First-principles data

1. 6R-TaSe2, +1% biaxial strain in (0001), no Poisson relaxation: BEEF-vdW computed electronic band gap 0.00 eV; vs experiment: unstrained TaSe2 (phase not stated): band gap 0 eV (a metal, no gap)
2. cubic CaMnO3: HSE06 hybrid DFT (remark: not the ground state) computed electronic band gap 0.81 eV; vs experiment: CaMnO3 (Pnma): band gap 1.55 eV (onset of optical conductivity)
3. Mn6NiBi2 (P-62m): r2SCAN meta-GGA (remark: not the ground state; doubtful: it relaxed to a cell whose proportions differ from the given one's by over 8%) V/N 19.1 Å³ per atom
4. In4Al2Sb3As3 (P3m1): DFT-LDA V/N 28.6 Å³ per atom
5. La2YMn4Sn4 (Immm), under 4 GPa: HSE06 hybrid DFT (remark: not the ground state) net magnetic moment μ 1.56 μB/atom
6. Cs3MoO3F3 (R3): PET-MAD-S 1.6+D3(BJ) (machine-learned potential) lowest Γ-point phonon frequency excluding acoustic modes (imaginary reported as negative) 45.43 cm^-1
7. Sn2Ge13Si (P3m1), +5.4% shear strain between [0001] and [11-20]: r2SCAN meta-GGA mean distance to the closest neighbouring atom 2.466 Å, minimum distance from Si to its nearest neighbors 2.428 Å, d_max from Si to its first coordination shell 2.488 Å
8. Ti2SiMoC4 (P3m1): MACE-MPA-0 (machine-learned potential) E_f -0.02 eV/atom
9. palmierite-type Ba3Nb2O8, ε_biax = +0.5% in the (0001) plane: HSE06 hybrid DFT computed electronic band gap 6.14 eV
10. Ta2Co2AlAs (I-42d): DFT (PBEsol) (remark: doubtful) electron band mass 1.31 m0
11. InTe (C2/m): rev-vdW-DF2 harmonic average of the effective mass of holes over crystal directions 0.190 m0; vs experiment: InTe (tetragonal, I4/mcm): hole mass 0.26 m_e
12. Li3TaO4 (I-43m): SevenNet-0 (machine-learned potential) V/N 9.7 Å³ per atom; vs experiment: Li3TaO4 (C2/c): volume 9.39 Å³/atom (diffraction)
13. BaBiSe2F (P4/nmm), +1% axial strain in the [110] direction: r2SCAN meta-GGA (remark: doubtful: two programs disagree under PBEsol) harmonic average of the effective mass of holes over crystal directions 0.354 m0
14. AgAlTe2 (Fdd2): r2SCAN meta-GGA unit-cell edge length a 9.008 Å, lattice constant b 9.008 Å, unit cell dimension c 12.10 Å, density ρ 5.278 g/cc, mean distance to the closest neighbouring atom 2.675 Å
15. VWGe4 (C2/m), ε_biax = -2.4% in the (100) plane: r2SCAN meta-GGA unit-cell edge length a 8.881 Å, lattice constant b 3.216 Å, unit cell dimension c 6.417 Å, density ρ 10.21 g/cc, mean distance to the closest neighbouring atom 2.618 Å, minimum distance from V to its nearest neighbors 2.607 Å
16. hexagonal close-packed Ni: DFT (PBEsol) unit-cell edge length a 2.443 Å, unit cell dimension c 4.020 Å, density ρ 9.378 g/cc, mean distance to the closest neighbouring atom 2.443 Å, minimum distance from Ni to its nearest neighbors 2.443 Å, d_max from Ni to its first coordination shell 2.456 Å; vs experiment: a = 2.5, c = 4.09 Å (α, hcp); Ni (cubic, Fm-3m): density 8.9 g/cm³ (293 K)
17. Ge5SSe3Te (R3m): SevenNet-l3i5 (machine-learned potential) (remark: doubtful: it relaxed to a cell whose proportions differ from the given one's by over 8%) V/N 24.5 Å³ per atom
18. ordered Cd0.25Hg0.75Se (R3m): r2SCAN meta-GGA V/N 29.5 Å³ per atom
19. As2S2Se (R-3m), ε_biax = +0.75% in the (0001) plane: HSE06+D3 electron band mass 0.19 m0
20. wurtzite HgSe: DFT (PBEsol) total energy with respect to the NaCl-type structure -85.69 meV per atom
21. Cu4SiGeTe6 (Cm): r2SCAN meta-GGA density of states within about 0.4 eV of the Fermi energy 0.200 states/eV per atom
22. Fe5B2Si (I4/mcm), under 12 GPa: PET-OMat-S (machine-learned potential) V/N 9.2 Å³ per atom
23. Ge2SnS3Se3 (P3m1): DFT-LDA (remark: doubtful: it includes the strain energy of another functional's geometry) E_f -0.35 eV/atom
24. CrVO4 (C2/m): PBEsol+DMFT largest screened d-shell local moment in the paramagnetic phase 2.838 Bohr magnetons, largest instantaneous d-electron local moment 3.014 Bohr magnetons
25. Mo2Co2Al (Immm): vdW-DF3-opt1 V/N 13.2 Å³ per atom
26. α-Zn3P2 (P42/nmc), [001] axis strained by +2.4%, remaining dimensions unchanged: r2SCAN meta-GGA electron band mass 0.19 m0
27. LaYMn4Si4 (Cmmm): HSE06 hybrid DFT net magnetic moment μ 1.60 μB/atom
28. C40 CrSi2: r2SCAN meta-GGA V/N 11.6 Å³ per atom; vs experiment: volume 12.02 Å³/atom (diffraction)
29. Tl4CdHgSi2S8 (P-42m): PET-OMat-S (machine-learned potential) V/N 25.8 Å³ per atom
30. Zr3Au2In (P4/mmm), +1% axial strain in the [001] direction: DFT (PBEsol) V/N 19.7 Å³ per atom
31. NbNi7 (Fm-3m): RPA@PBEsol (remark: doubtful: it includes the strain energy of another functional's geometry) E_f -0.05 eV/atom
32. IrNi5 (P-62m), under 16 GPa: r2SCAN meta-GGA density of states within about 0.2 eV of the Fermi energy 1.153 states/eV per atom, spin polarization ratio near the Fermi energy -70.74 %, maximum spin magnetic moment on a single atom 0.831 Bohr magnetons